| Compound | Symmetry | Case | Functional | Mean atomic volume [Å³/atom] | measured |
|---|---|---|---|---|---|
| RuCo5 | P-62m | - | DFT (PBEsol) | 10.7 | - |
| Mn2Fe4CoNi5 | Pmm2 | +1% [010] uniaxial strain | PET-OMat-S (machine-learned potential) | 11.1 | - |
| MgHgGe2P4 | I-4 | - | SevenNet-0+D3(BJ) (machine-learned potential) | 22.0 | - |
| MnZn2WO6 | P1 | spin-parallel state | BLYP | 11.8 | - |
| Sr2BO3Br | P321 | - | DFT (r2SCAN) | 22.5 | - |
| Ge4RuP4 | P1 | -0.75% uniaxial strain along [100] | DFT (PBEsol) | 17.9 | - |
| Mg3NbAu4 | P4/mmm | - | PET-MAD-S 1.6 (machine-learned potential) | 17.5 | - |
| C6H18Si2Se | C2/c | - | HSE06+D3 | 10.3 | - |
| MgHgSn2P4 | I-4 | - | DFT (r2SCAN) | 25.2 | - |
| ordered GaTe0.5Se0.5 | P-3m1 | under an applied pressure of 2 GPa | DFT (LDA) | 24.8 | - |
| BaAg2PbSSe3 | Cm | - | DFT (PBEsol) | 26.6 | - |
| HfTi3CrC5 | R3m | (0001) plane strained biaxially by -2.25% | SCAN+rVV10 | 9.8 | - |
| gallium dichloride | Cm | - | r2SCAN+rVV10 | 27.5 | GaCl2 (Pnna): volume 27.92 Å³/atom (diffraction) |
| Mg4Mo3WN8 | Imm2 | -1% biaxial strain in the (001) plane | MACE-MPA-0 (machine-learned potential) | 10.0 | - |
| CrRh2Pb | I4/mmm | - | DFT (LDA) | 15.0 | - |
| YSc2In2N5 | I4/mmm | - | DFT (PBEsol) | 12.5 | - |
| Bi2OS2 | P4/nmm | - | r2SCAN+D3(BJ) | 21.7 | - |
| vanadium | Im-3m | - | DFT (PBEsol) | 13.0 | volume 13.83 Å³/atom (298 K, diffraction) |
| Ti2MoPt | P4/mmm | - | DFT (LDA) | 14.9 | - |
| C4H8N3O4As | P1 | - | PET-MAD-S 1.6+D3(BJ) (machine-learned potential) | 9.7 | - |
| NaHCl2 | Pnnm | +1.5% [010] uniaxial strain | SevenNet-l3i5 (machine-learned potential) | 21.5 | - |
| Sr3Fe2O4Br2 | I4/mmm | - | HSEsol | 17.0 | - |
| ZnAg2SnS4 | I222 | - | hybrid DFT (HSE06) | 23.9 | - |
| indium antimonide | C2/m | - | OFR2 | 26.4 | InSb (F-43m): volume 33.85 Å³/atom (diffraction) |